DFT results

rhombohedral ordered GaP0.25As0.75 (space group R3m), -1.5% [0001] uniaxial strain | PBE | directional harmonic mean hole mass ⟨1/m_h*⟩⁻¹: 0.097 m0 | strain-induced change in total energy: 2.221 meV per atom | σ_uniaxial (tensile > 0): -1.941 GPa
TiSn3S8, isolated sheet | r2SCAN | directional harmonic mean hole mass ⟨1/m_h*⟩⁻¹: 0.347 m0
tetragonal LiAlO2 (space group P41212), biaxially strained by +0.8% in the (001) plane | PBE | directional harmonic mean hole mass ⟨1/m_h*⟩⁻¹: 2.551 m0 | strain-induced change in total energy: 0.615 meV per atom | ⟨σ_∥⟩ (tension positive): 1.108 GPa
trigonal HfZrS2Se2 (space group P3m1), +2.4% equibiaxial strain in (0001), other strain components zero | LDA | directional harmonic mean hole mass ⟨1/m_h*⟩⁻¹: 0.526 m0 | strain-induced change in total energy: 12.88 meV per atom | ⟨σ_∥⟩ (tension positive): 3.684 GPa
trigonal ordered GaTe0.25Se0.75 (space group P3m1), +1% [0001] uniaxial strain | PBEsol | directional harmonic mean hole mass ⟨1/m_h*⟩⁻¹: 0.150 m0
Sr2HfTiO6 (space group P4/mmm) | AM05 (remark: doubtful) | directional harmonic mean hole mass ⟨1/m_h*⟩⁻¹: 1.355 m0
monoclinic WMo3S5Se3 (space group Cm) | PBE+D3(BJ) | directional harmonic mean hole mass ⟨1/m_h*⟩⁻¹: 0.775 m0
R-MnO2, biaxially strained by +1.5% in the (001) plane | PBE | directional harmonic mean hole mass ⟨1/m_h*⟩⁻¹: 1.882 m0 | highest spin moment of any atom: 2.621 μB | strain-induced change in total energy: 4.337 meV per atom | ⟨σ_∥⟩ (tension positive): 4.670 GPa; vs observed: unstrained MnO2 (P42/mnm): ordered moment = 2.34 μB (for Mn)
Sn3Ge3N8 (space group R3) | PBEsol (remark: doubtful) | directional harmonic mean hole mass ⟨1/m_h*⟩⁻¹: 1.699 m0
rhombohedral ordered Sn0.2Si0.8C (space group R3m), biaxially strained by -1.5% in the (10-10) plane | PBE+D3(BJ) | directional harmonic mean hole mass ⟨1/m_h*⟩⁻¹: 0.607 m0
YGa4N5 (space group R-3m) | PBE (remark: doubtful) | directional harmonic mean hole mass ⟨1/m_h*⟩⁻¹: 0.972 m0
trigonal Pb4Nb2O9 (space group P-3m1), at p = 8 GPa | PBE | directional harmonic mean hole mass ⟨1/m_h*⟩⁻¹: 1.666 m0